* beta-cristobalite silicon dioxide (space group No. 122), P = 4 GPa: DFT-PBEsol lowest q = 0 optical phonon frequency ν_opt (minus sign if imaginary) 186.0 1/cm, κl,avg (300 K) 22.37 W/mK, κL (⊥ c, 300 K) 23.43 W/mK, κL along the c axis at 300 K 20.24 W/mK, isotopically pure lattice thermal conductivity κ_pure at 300 K, averaged over x, y and z 22.43 W/mK [expt.: SiO2 (amorphous, fused silica) at ambient pressure: thermal conductivity 1.4 W/(m K) (bulk); SiO2 (phase not stated) at ambient pressure: thermal conductivity 6.21 W/(m K) (single crystal, in the basal plane, 300 K); SiO2 (α-quartz, P3121) at ambient pressure: thermal conductivity 10.7 W/(m K) (single crystal, along c, 323 K)]
* tetragonal AlPb (space group No. 123): DFT-PBEsol volumetric mass density 8.059 g/cm^3, mean NN distance 3.191 Å, avg. distance from Pb to its 12 NNs 3.252 Å, avg. distance from Al to its 12 NNs 3.252 Å
* zircon-type scandium arsenate (space group No. 141): DFT-PBE ΔEf -2.19 eV per atom
* purple plague (AuAl2) (space group Fm-3m): DFT (r2SCAN) computed E_gap 0.00 eV [expt.: band gap 0 eV (a metal, no gap)]
* TiNbCN (space group P3m1): DFT-PBEsol a 2.963 Å, c-axis lattice parameter 5.530 Å, volumetric mass density 6.590 g/cm^3, mean NN distance 2.188 Å
* AgTi3 (space group I4/mmm): DFT-PBE atomic volume 17.2 A^3/atom [expt.: AgTi3 (P4/mmm): volume 17.31 Å³/atom (diffraction)]
* wurtzite boron phosphide, +3% [0001] uniaxial strain, lateral dimensions fixed: WC computed E_gap 0.90 eV [expt.: unstrained BP (F-43m): band gap 2.0 eV (300 K)]
* β′-ZnCu: MACE-MPA-0 (machine-learned potential) atomic volume 13.0 A^3/atom [expt.: volume 12.77 Å³/atom (diffraction)]